* LaYAl₂O₆ (R32), [112̄0] axis strained uniaxially by +2.4%: PET-MAD-S 1.6+D3(BJ) (machine-learned potential) (remark: doubtful: the cells may differ in a second way, such as a distortion that only some of them made, so their differences needn't come from the stated change) E(ε) − E(0) 3.799 meV atom⁻¹
* Ca₂TiGeN₄ (I4̄), -1% (001) biaxial strain: GGA-PBE electron effective mass 0.90 m₀
* HfWTi2O8 (Pm), -0.5% biaxial strain in the (001) plane: GGA-PBEsol E(ε) − E(0) 0.563 meV atom⁻¹, ⟨σ∥⟩ (tension positive) -1.361 GPa
* NiO (nickelous oxide) (P4₂/mmc): GGA-PBE atomic volume 10.1 A^3/atom; vs measured: NiO (Fm-3m): volume 9.11 Å³/atom (diffraction)
* NbMoCN (P3m1): MACE-MPA-0 (machine-learned potential) bulk elastic modulus 330 GPa
* L10 NiCu (P4/mmm), +4.5% (100) biaxial strain: LDA atomic volume 11.1 A^3/atom
* Mn₂Pt₂SnSb (R3m): GGA-PBE density of electronic states g(E) within roughly 0.2 eV on either side of the Fermi level 0.466 states/eV per atom, near-EF spin polarization 5.82 %, maximum atom-resolved spin moment 4.303 Bohr magnetons
* ordered Hg₀.₅Zn₀.₅S (P6₃mc): GGA-PBEsol ΔHf -0.48 eV/atom
* TiTa₃Co₈ (P3m1): GGA-PBEsol atomic volume 12.1 A^3/atom
* SnO₂ (tin(IV) oxide) (P6₂22): SevenNet-0 (machine-learned potential) atomic volume 23.4 A^3/atom; vs measured: SnO2 (P42/mnm): volume 11.91 Å³/atom (diffraction)
* rhombohedral BiAlO₃, [0001] axis strained by +2.4%, remaining dimensions unchanged: PET-MAD-S 1.6 (machine-learned potential) E(ε) − E(0) 4.537 meV atom⁻¹, longitudinal stress in uniaxial tension (+) or compression (−) 5.379 GPa
* Mn₂PtNi₅ (Pmmm): GGA-PBE density of electronic states g(E) within roughly 0.2 eV on either side of the Fermi level 1.034 states/eV per atom, near-EF spin polarization 13.95 %, maximum atom-resolved spin moment 3.140 Bohr magnetons
* IrMoS₄, 2D slab: GGA-PBEsol vacuum work function 4.84 eV
* Ba3N (P63/mcm), -0.5% uniaxial strain along [0001]: GGA-PBE atomic volume 45.2 A^3/atom
* BaNbMnBi₂ (I4̄m2): optB88-vdW net magnetic moment μ 0.38 μB/atom
* CoNiB (Fmmm), -1.2% (100) biaxial strain: GGA-PBEsol unit-cell edge length a 4.196 Å, unit cell dimension b 6.852 Å, unit-cell edge length c 6.903 Å, calculated density 8.597 g/cc, mean nearest-neighbor separation 2.092 Å, min. Ni–1NN distance 2.096 Å
* pyrite-type osmium ditelluride: BLYP atomic volume 24.7 A^3/atom; vs measured: volume 21.81 Å³/atom (diffraction)
* Ba₂TiPbO₆ (P4/mmm): SCAN hole eff. mass (directional harmonic avg.) 1.323 m₀
* ordered Zr₀.₅Hf₀.₅C (R3̄m): PET-OMAD-S (machine-learned potential) min. optical phonon freq. at Γ (imag. as negative) 151.3 cm-1
* TaMoW2CN3 (P3m1): r²SCAN density of states at the Fermi energy 0.292 states/eV per atom
* ordered Cd₀.₅Zn₀.₅Se (Pmc2₁): GGA-PBE bulk elastic modulus 50 GPa
* Ba₂TiSnO₆ (P4mm), -1% (001) biaxial strain: rigid-ion Morse (force field) (remark: doubtful) atomic volume 13.3 A^3/atom
* TiSSe, 2D slab: WC (remark: doubtful) density of electronic states g(E) within roughly 0.2 eV on either side of the Fermi level 0.187 states/eV per atom
* Fe₂VO₅ (Cmcm): r²SCAN calculated band gap on the k-point mesh, which may exceed the true gap (0 if below 0.1 eV) 0.20 eV
* Fe₃Co₂Mn₇ (P4̄m2): MACE-MPA-0 (machine-learned potential) bulk elastic modulus 135 GPa
* WAs (P63mc): PET-MAD-S 1.6 (machine-learned potential) atomic volume 17.2 A^3/atom
* monoclinic Li2ZrO3 (C2/c), -1.5% biaxial strain in the (001) plane: MACE-MPA-0+D3(BJ) (machine-learned potential) atomic volume 9.8 A^3/atom
* BVO₄ (Cmmm): B3LYP calculated min. direct gap 1.623 eV
* ordered Zr₀.₅Ti₀.₅O₂ (Pmma): GGA-PBEsol hole eff. mass (directional harmonic avg.) 1.744 m₀
* ordered Sc₀.₇₅In₀.₂₅N (Cmmm), [001] axis strained by +2%, remaining dimensions unchanged: GGA-PBE hole eff. mass (directional harmonic avg.) 0.413 m₀, E(ε) − E(0) 5.367 meV atom⁻¹, longitudinal stress in uniaxial tension (+) or compression (−) 7.337 GPa
* tetragonal tungstia (P4/nmm), -3% (001) biaxial strain: HSE06@PBE calculated band gap 2.21 eV; vs measured: unstrained WO3 (phase not stated): band gap 2.6 eV (direct)
* 4H-zinc monosulfide, starting from P63mc structure 2: Stillinger-Weber (force field) C44 20.59 GPa, energy per atom referenced to form 1 in space group P63mc 0.00 meV atom⁻¹